Simulation summary

BaZrPb2Se7 (Imma), at 1.5 GPa by PBEsol => lattice constant a 8.541 Å, lattice constant b 9.453 Å, lattice constant c 15.87 Å, density 6.199 g/cm³, mean distance to the nearest neighbour 2.800 Å, shortest distance from Se to its first shell of neighbours 2.699 Å
MgBi2SnO6 (Cm), at 2.5 GPa by optB86b-vdW => computed band gap 2.7 eV
SnGeSeTe (R3m) by r2SCAN => volume 28 Å³/atom
AlNbN2Br2 (Pm), +1% biaxial strain in the (100) plane by MACE-MPA-0+D3(BJ) (machine-learned potential) (remark: doubtful: it relaxed to a cell whose proportions differ from the given one's by over 8%) => energy relative to the unstrained cell 2.551 meV/atom, mean in-plane stress, positive in tension 2.105 GPa
InGaO3 (R-3), +1% biaxial strain in the (0001) plane by SevenNet-l3i5+D3(BJ) (machine-learned potential) => energy relative to the unstrained cell 2.488 meV/atom, mean in-plane stress, positive in tension 3.462 GPa
WCrB8 (C2/m), -3% biaxial strain in the (100) plane by PBE => lattice constant a 7.576 Å, lattice constant b 2.837 Å, lattice constant c 7.221 Å, density 6.968 g/cm³, mean distance to the nearest neighbour 1.811 Å, shortest distance from W to its first shell of neighbours 2.161 Å
cubic NiO, -0.75% biaxial strain in the (001) plane by TPSS (remark: not the ground state) => magnetic moment 1.0 μB/atom
α-cristobalite SiO2 by PBE => lowest optical phonon at the zone centre (negative if imaginary) 38.74 cm⁻¹, mean electronic relative permittivity 2.220, long-wavelength refractive index (mean over directions) 1.490, birefringence (extraordinary less ordinary index) -0.003 [experiment: electronic permittivity 2.2 (along c), refractive index 1.487 (low-cristobalite, at 589 nm, 298 K, synthetic, mean index, white light, immersion), size of the birefringence 0.003 (α-cristobalite, at 589 nm, approximate value)]
ScInN2 (P4/mmm) by PBE (remark: without LO-TO splitting) => highest zone-center phonon 492 cm-1
hexagonal NbB2 by r2SCAN+rVV10 => volume 9 Å³/atom
InCrV2O8 (C2/m) by PBEsol => formation energy -2.2 eV/atom
Ru4GeSi3 (R3) by PET-OMAD-S (machine-learned potential) => bulk modulus 189 GPa